First-principles data

compound; space group; method; longitudinal speed of sound [km/s]; transverse speed of sound [km/s]; Debye temperature [K]; experimental value
CdI2-type HfTe2; -; rev-vdW-DF2; 2.66; 1.63; 169; -
LaIn3; Pm-3m; BEEF-vdW; 3.38; 1.91; 207; Debye temperature 170 K (AuCu3 type, calorimetric, specific heat)
RbBi2; Fd-3m; BLYP; 2.16; 0.983; 95.5; Debye temperature 127 K (single crystal, calorimetric, low-temperature specific heat)
Ti3SiC2; P63/mmc; rVV10; 9.01; 5.53; 788; longitudinal speed of sound 9100 m/s (312 MAX phase), transverse speed of sound 5.61 km/s (polycrystal), Debye temperature 784 K (polycrystal, from elastic constants, ultrasonic pulse-echo)
Os; P6_3/mmc; BEEF-vdW; 5.75; 3.42; 464; longitudinal speed of sound 5750 m/s (polycrystal, 293 K), transverse speed of sound 3340 m/s (hcp), Debye temperature 467 K (compiled low-temperature limit)
alpha-Sm; -; r2SCAN+D3; 2.93; 1.74; 177; longitudinal speed of sound 2.875 km/s (293 K), transverse speed of sound 1.618 km/s (293 K), Debye temperature 166 K (rhombohedral)
CeTe3; Cmcm; MS2; 2.93; 1.72; 166; -
chalcopyrite CdGeAs2; I-42d; LAK; 4.21; 2.33; 256; longitudinal speed of sound 3.78 km/s, Debye temperature 241 K (chalcopyrite, calorimetric, 0 K value, low-temperature specific heat)